- tetragonal CuSe (P4/nmm), uniaxial ε_[110] = +1.6%, ε⊥ = 0: PBE+D3(BJ) (remark: without LO-TO splitting) highest-frequency Γ mode without LO–TO splitting 235 cm-1; vs observed: unstrained CuSe (hexagonal CuSe, P63/mmc): highest zone-centre phonon 262 cm⁻¹ (powder, micro-Raman spectroscopy)
- AlBN2 (P-4m2), -3.6% biaxial strain in the (001) plane: LDA average volume per atom 7.5 Å^3/atom
- MgSiO3 (C2/m), at 6 GPa: PBE average volume per atom 9.9 Å^3/atom; vs observed: MgSiO3 (Pbca) at ambient pressure: volume 10.41 Å³/atom (diffraction)
- monoclinic ordered InAl₀.₅Ga₀.₅O₃ (Cm): RPBE average volume per atom 13.1 Å^3/atom
- WSSe, nanosheet: HSE03 theoretical Eg 0.00 eV
- rhombohedral ordered Ge₀.₄Si₀.₆ (R-3m), +4.5% biaxial strain parallel to (11-20), zero out-of-plane strain: LDA (remark: doubtful: the gap is so narrow that the bands may be crossed or inverted) theoretical Eg 0.11 eV
- vacancy-ordered double perovskite Cs₂SnCl₆ (Fm-3m), +2% biaxial strain parallel to (001), zero out-of-plane strain: PBE E_strain 0.975 meV per atom, mean in-plane stress σ∥ (positive = tensile) 0.339 GPa
- rhombohedral Sr₃Te₂O₉ (R-3c): LDA harmonic average of the effective mass of holes over crystal directions 1.349 mₑ
- B2NP (P-6m2): RPBE (remark: doubtful: it includes the strain energy of another functional's geometry) E_form 0.17 eV/atom
- Mg2SnGeO6 (R3): rigid-ion Morse (force field) shear modulus (VRH average) 106.9 GPa, VRH-averaged elastic modulus E 272.7 GPa, C11 350.6 GPa, C12 128.2 GPa, C13 131.6 GPa, C33 339.8 GPa
- BiTeCl (P63mc): GW (G₀W₀@PBEsol) theoretical Eg 1.71 eV; vs observed: band gap 0.7 eV (polar hexagonal layered, optical spectroscopy)
- trigonal Ca₂AsCl (P3m1): PET-MAD-S 1.6 (machine-learned potential) C44 2.98 GPa, Hill-averaged Poisson ratio 0.377
- orthorhombic ordered Zr₁.₅Hf₁.₅N₄ (Imm2): optB88-vdW (remark: doubtful: it includes the strain energy of another functional's geometry) E_form -1.87 eV/atom
- monoclinic ordered NiGe₀.₅Si₀.₅ (P2₁/m): SCAN (remark: doubtful: it includes the strain energy of another functional's geometry) E_form -0.43 eV/atom
- monoclinic WGeSi (C2/m): PBEsol E_form -0.23 eV/atom
- Ta (Im-3m): r2SCAN compression modulus 202 GPa; vs observed: bulk modulus 191 GPa (bcc)
- MgLa2O4 (I4/mmm), +2.25% shear strain between [110] and [001]: r2SCAN+D4 CBM effective mass 0.56 mₑ
- orthorhombic Fe₄O₅ (Cmcm): PBEsol total magnetic moment per atom 1.56 μB per atom
- orthorhombic CoNiRu (Imm2): PET-OMat-S (machine-learned potential) (remark: without LO-TO splitting) highest-frequency Γ mode without LO–TO splitting 266 cm-1
- monoclinic PtPdSi₂ (P2₁/m): SevenNet-l3i5 (machine-learned potential) shear modulus (VRH average) 34.16 GPa, VRH-averaged elastic modulus E 95.09 GPa
- orthorhombic V₃WO₈ (Cmmm), constrained to the Nb₃WO₈ lattice: optB86b-vdW density of states within about 0.4 eV of the Fermi energy 0.530 states/eV per atom, spin polarisation near the Fermi level 79.42 %, max. atomic spin moment ms 1.642 μB
- orthorhombic Rb₂Ni₃S₄ (Fmmm), under uniaxial strain of -0.75% in the [010] direction: PBEsol (remark: without LO-TO splitting) highest-frequency Γ mode without LO–TO splitting 380 cm-1
- ε-GaTe: PBE+D3(BJ) average volume per atom 29.8 Å^3/atom; vs observed: GaTe (C2/m): volume 29.94 Å³/atom (diffraction)
- MoW3 (Fm-3m), +2% biaxial strain in the (001) plane: optB88-vdW (remark: doubtful: the k-mesh, or the interpolation on it, may be too coarse) density of states within about 0.2 eV of the Fermi energy 0.526 states/eV per atom, mean magnitude of the group velocity on the Fermi surface 5.204 10⁵ m/s